Simulation summary

compound  symmetry  case  method  remark  effective mass of electrons [mₑ]  observed
ZnTe  F-43m  +0.5% isotropic strain within the (001) plane  WC  -  0.08  unstrained ZnTe (F-43m): electron mass 0.12 m_e (weighted average over directions)
cubic BN  -  +1.2% [110] uniaxial strain  LDA  -  0.39  -
Sc2AlN3  I4/mmm  uniaxial [001] strain of +4.5%, laterally clamped  TASK  -  0.29  -
wurtzite BAs  P63mc  -  GFN1-xTB (tight binding)  -  0.51  -
InAl3P4  P-4m2  in the InGa3P4 lattice  r²SCAN+D3(BJ)  -  0.33  -
CsAu  Pm-3m  -1.2% isotropic strain within the (110) plane  RPBE+D3  doubtful  0.31  -
T2-MgAl2C2  P-3m1  at 4 GPa  GGA-PBEsol  -  0.35  -
K4HI3  Pm-3m  -  GGA-PBEsol  -  0.62  -
NaGaTe2  I-42d  in the CuGaTe2 lattice  LDA  -  0.42  -
antifluorite Rb2S  -  +1.6% isotropic strain within the (001) plane  GGA-PBE  -  0.34  -
cubic perovskite CsHgF3  Pm-3m  -  GGA-PBEsol  -  0.31  -
InAl2Sb2As  I-4m2  -  GGA-PBEsol  -  0.04  -
Li2SiN2  I4/mmm  -  r²SCAN  -  0.38  -
HfZrSi2O8  I-4m2  -  GGA-PBEsol  doubtful  1.88  -
rock-salt BaS  Fm-3m  -  PBE+D3(BJ)  -  0.43  -
tetragonal BaO2  -  at p = 2.5 GPa  LDA  -  0.53  -
α-GeTe  -  -0.8% isotropic strain within the (0001) plane  SCAN  -  0.08  -
MgZn2O3  I-4m2  +4.5% uniaxial strain along [001], other dimensions held  GGA-PBEsol  -  0.21  -
BeMoO4  F-43m  -  r²SCAN  -  3.82  -
delafossite YCuO2  R-3m  -  GGA-PBEsol  -  0.65  -
rutile GeO2  P42/mnm  at p = 6 GPa  GGA-PBE  -  0.22  -
LaScO3  P-6m2  -  GGA-PBEsol  -  0.52  -
rhombohedral Al4C3  -  -  GGA-PBEsol  -  0.34  -
NaAsCO  R3m  -  SCAN  -  0.64  -
zinc-blende BP  F-43m  +2.4% uniaxial strain along [001]  PBE+D3(BJ)  -  0.31  unstrained BP (zincblende, F-43m): electron mass 0.67 m_e (300 K)
InAlN2  R3m  -  revPBE+D3(BJ)  -  0.14  -
Sr2ZnN2  I4/mmm  +2.25% isotropic strain within the (001) plane  GGA-PBEsol  -  0.32  -
wurtzite AlN  P63mc  at p = 6 GPa  mBJ  -  0.35  -
ScInAlN3  P3m1  -  GGA-PBEsol  -  0.52  -
CdIn2S4  Fd-3m  -  GGA-PBEsol  -  0.11  electron mass 0.19 m_e (single crystal, density-of-states mass from Seebeck and Hall measurements)
3C-SiC  -  -0.8% [110] uniaxial strain  PBE+D3(BJ)  -  0.29  unstrained SiC (zincblende, F-43m): electron mass 0.31 m_e
antiperovskite Ca3NSb  -  -1% isotropic strain within the (111) plane  r²SCAN  -  0.20  -